In2Ga3P4Sb [Cm]
functional: PET-OMAD-S (machine-learned potential)
heat of formation: -0.2 eV per atom

AlCo<sub>2</sub>Si [Fm-3m, cubic]
functional: PBEsol
average DOS within approximately ±0.2 eV of the Fermi level: 0.369 states/eV per atom
average v<sub>F</sub>: 4.841 10⁵ m/s
spin polarization ratio near the Fermi energy: 35.18 %
G<sub>Hill</sub>: 112.5 GPa
VRH Young's modulus: 288.5 GPa
C11: 333.0 GPa

SrYNO [P4/mmm]
functional: SevenNet-0 (machine-learned potential)
heat of formation: -2.1 eV per atom

Be<sub>3</sub>Cd<sub>2</sub>Se<sub>7</sub>Zn<sub>2</sub> [R3m, rhombohedral]
functional: r2SCAN
volume: 22 A^3/atom

SrPb3S4 [R-3m], +1% uniaxial strain along [1-100], other dimensions held
functional: r2SCAN
lowest zone-centre optic mode frequency (negative when imaginary): 30.38 cm-1

TaRhCo4 [F-43m]
functional: HSE06
volume: 13 A^3/atom

BeS<sub>2</sub>Se<sub>2</sub>Zn<sub>3</sub> [Cmm2, orthorhombic], biaxial ε<sub>∥</sub> = +1%, (001) plane
functional: r2SCAN
low-frequency dielectric constant: 9

GaPt<sub>2</sub>Zn [I4/mmm, tetragonal]
functional: r2SCAN
(ρλ)_ab: 16.33 10⁻¹⁶ Ω m²
product of resistivity and electron mean free path along the c direction: 6.842 10⁻¹⁶ Ω m²

ordered Cs<sub>0.25</sub>Rb<sub>0.5</sub>K<sub>0.25</sub>I [Cmmm, orthorhombic]
functional: EV93
directionally averaged hole effective mass (harmonic mean): 1.394 m_0

Cd<sub>4</sub>Se<sub>5</sub>TeZn<sub>2</sub> [P3m1, trigonal]
functional: Stillinger-Weber (force field)
lowest zone-centre optic mode frequency (negative when imaginary): 30.87 cm-1

CF<sub>2</sub>Sc<sub>2</sub> [R-3m, rhombohedral]
functional: PET-MAD-S 1.6+D3(BJ) (machine-learned potential)
remark: without LO-TO splitting
highest Γ-point phonon frequency: 685 cm-1

Li2Bi2O2SSe [P4mm]
functional: vdW-DF2
electron effective mass: 0.32 m_0

C40 Si<sub>2</sub>W, uniaxial strain ∥ [11-20]: -0.8%
functional: N12
remark: without LO-TO splitting
highest Γ-point phonon frequency: 425 cm-1
experimental value: Si2W (I4/mmm): highest zone-centre phonon 450 cm⁻¹ (film, Raman scattering)

At<sub>6</sub>Cs<sub>4</sub>KNa [C2/m, monoclinic]
functional: PBEsol0
calculated bandgap energy: 4.3 eV

C<sub>7</sub>Mo<sub>2</sub>Si<sub>2</sub>Ti<sub>3</sub> [R3m, rhombohedral]
functional: r2SCAN
remark: without LO-TO splitting
highest Γ-point phonon frequency: 813 cm-1

CuHfInRh [F-43m, cubic]
functional: LDA
lowest zone-centre optic mode frequency (negative when imaginary): 111.9 cm-1

Ba<sub>2</sub>FInO<sub>3</sub> [P4/nmm, tetragonal]
functional: PBEsol
lowest zone-centre optic mode frequency (negative when imaginary): 40.29 cm-1

CdZr<sub>4</sub> [I4/mmm, tetragonal]
functional: PBEsol
bulk modulus B<sub>0</sub>: 96 GPa

AgAu<sub>2</sub>Zn [C2/m, monoclinic]
functional: LDA
remark: doubtful: it includes the strain energy of another functional's geometry
heat of formation: -0.1 eV per atom

AgPd [Pmma, orthorhombic]
functional: HSE06
calculated bandgap energy: 0.0 eV

LaRhBN [P4/nmm]
functional: MACE-MPA-0 (machine-learned potential)
volume: 14 A^3/atom

TeAsBr [P3m1], on the lattice of TeAsCl
functional: BEEF-vdW
remark: without LO-TO splitting
highest Γ-point phonon frequency: 228 cm-1

C<sub>3</sub>HfY<sub>2</sub> [I4/mmm, tetragonal]
functional: PBEsol
remark: without LO-TO splitting
highest Γ-point phonon frequency: 539 cm-1

wurtzite BN, uniaxial strain ∥ [1-100]: -1.2%
functional: PBEsol
volume: 6 A^3/atom
experimental value: unstrained BN (F-43m): volume 5.91 Å³/atom (diffraction)

FeMgNNi<sub>2</sub> [P4/mmm, tetragonal]
functional: vdW-DF-C09
net magnetization: 0.4 μB per atom

zinc-blende MgSe [F-43m, cubic], biaxial ε<sub>∥</sub> = -1.6%, (001) plane
functional: HSE06
calculated lowest direct band-gap energy E<sub>dir</sub>: 3.655 eV
experimental value: unstrained MgSe (zinc blende, F-43m): band gap 4.05 eV (300 K)

Ba2LaTaO6 [Fm-3m]
functional: HSE06
lowest zone-centre optic mode frequency (negative when imaginary): -142.1 cm-1

Ga<sub>2</sub>LaPd<sub>2</sub>Sc [P-3m1, trigonal]
functional: PBEsol
(ρλ)_ab: 16.52 10⁻¹⁶ Ω m²
product of resistivity and electron mean free path along the c direction: 13.77 10⁻¹⁶ Ω m²
Hill-averaged Poisson ratio: 0.400

TaV5Se4 [Cmmm]
functional: LDA
remark: doubtful: it includes the strain energy of another functional's geometry
excess enthalpy over a mechanical mixture of I4/mmm Ta<sub>3</sub>Se<sub>2</sub> and I4/mmm V<sub>3</sub>Se<sub>2</sub>: 16.94 meV atom⁻¹

L12 Ni3Sn [Pm-3m], +1.5% biaxial strain in the (001) plane
functional: HSE12
remark: without LO-TO splitting
highest Γ-point phonon frequency: 255 cm-1

GaRuY [P-6m2, hexagonal]
functional: LDA
volume: 18 A^3/atom

CGe<sub>3</sub>Si<sub>2</sub> [Imm2, orthorhombic]
functional: r2SCAN
volume: 18 A^3/atom